Calculated properties

Compound & Symmetry & Case & observed & Functional & Remark & Average volume per atom [Å3/atom] \\
\hline
hexagonal B2 In1 S1 Zr4 & P$\bar{6}$m2 & - & - & SevenNet-0 (machine-learned potential) & - & 18 \\
monoclinic Al1 Bi1 In3 P3 & Cm & - & - & HISS & - & 26 \\
rhombohedral Cu1 Sr2 Zn1 & R3m & +2.4% [11$\bar{2}$0] uniaxial strain & - & PET-MAD-S 1.6 (machine-learned potential) & - & 33 \\
tetragonal As1 Ba2 & I4/mmm & +3% isotropic strain within the (100) plane & unstrained As1 Ba2 (I4/mmm): volume 38.07 Å³/atom (diffraction) & HSE03 & - & 40 \\
Sn3Ge2Se10 & P-3m1 & - & - & rVV10 & - & 25 \\
stannite-type Cu$_{2}$CdSiTe$_{4}$ & - & -3% [100] uniaxial strain & - & PET-MAD-S 1.6 (machine-learned potential) & - & 28 \\
orthorhombic Ag2 Se3 Ti1 & Imm2 & - & - & optB88-vdW & - & 26 \\
rhombohedral Ca1 Cu1 Ir1 Zn1 & R3m & - & - & r²SCAN & - & 20 \\
cubic Cu4 Li1 Rh1 & F$\bar{4}$3m & - & - & vdW-DF-cx & - & 13 \\
tetragonal Al1 Y1 Zr1 & P4/nmm & - & - & PBEsol & - & 24 \\
cubic Ag3 As1 Se4 & P$\bar{4}$3m & - & - & WC & - & 25 \\
cubic Ir1 Li1 Ni1 Zr1 & F$\bar{4}$3m & - & - & PBEsol & - & 14 \\
trigonal Al1 As1 Ga2 N2 & P3m1 & at 4 GPa & - & PBEsol & - & 14 \\
tetragonal Cd1 Mg2 Pt1 Sr1 & I4mm & - & - & OFR2 & - & 24 \\
KTlH2Cl4 & I422 & - & - & PET-MAD-S 1.6 (machine-learned potential) & - & 24 \\
monoclinic Al1 Ga1 In1 P1 Te3 & Cm & - & - & r2SCANh & - & 30 \\
rhombohedral Cd1 Pb2 S5 Sn2 & R$\bar{3}$m & - & - & r2SCAN+SOC & - & 24 \\
Sr2ZnS2F2 & P-4m2 & - & - & PBEsol & - & 19 \\
LuSc3S4F4 & I4mm & +0.75% biaxial strain in the (110) plane & - & r²SCAN & - & 14 \\
L12 FePt$_{3}$ & - & - & volume 14.42 Å³/atom (diffraction) & r²SCAN & not the ground state & 15 \\
H-phase Ti$_{2}$AlN & - & +0.5% isotropic strain within the (0001) plane & - & optB86b-vdW & - & 13 \\
monoclinic Rb2 S1 Sc1 Se3 Y1 & Pm & - & - & SevenNet-0 (machine-learned potential) & - & 29 \\
alpha-Sn & - & - & volume 34.19 Å³/atom (diffraction) & HSE06 & - & 35 \\
orthorhombic Au1 Br3 Cs2 Rb2 & Cmmm & - & - & r²SCAN & - & 45 \\
cubic Cu2 Mg1 Sc1 & Fm$\bar{3}$m & -2% isotropic strain within the (111) plane & - & HSE06 & - & 16 \\
stannite Cu$_{2}$ZnGeSe$_{4}$ & I$\bar{4}$2m & -1.2% [100] uniaxial strain & unstrained Cu2ZnGeSe4 (I-42m): volume 21.73 Å³/atom (diffraction) & PBEsol & - & 21 \\
ScAlN2 & P4/mmm & at 8 GPa & - & PBEsol & - & 10 \\
rhombohedral B7 Bi3 P2 Sb2 & R3m & at 5 GPa & - & HSE06 & - & 16 \\
hexagonal Cr1 Ir3 Mn3 V1 & P$\bar{6}$m2 & - & - & HSE06 & - & 12 \\
RbKNa2SeS & Imm2 & - & - & PBEsol & - & 28 \\
trigonal Be2 Cd2 S1 Se3 & P3m1 & - & - & r²SCAN & - & 22 \\
monoclinic Bi1 La1 Na2 S4 & P2/m & - & - & r2SCAN0 & - & 25 \\